Simulation summary

Al<sub>3</sub>Fe<sub>5</sub> (space group Im-3m) by LDA → volume 10.8 Å³/atom
Li2BaCrO4 (space group I-42m) by OFR2 → volume 12.8 Å³/atom
α-mercury sulfide, (11-20) biaxial strain, ε = +0.75% by rev-vdW-DF2 → volume 24.9 Å³/atom [lab value: unstrained HgS (P3221): volume = 23.55 Å³/atom (diffraction)]
Co<sub>8</sub>WTiTa<sub>2</sub> (space group P-4m2) by EAM (force field) → volume 13.0 Å³/atom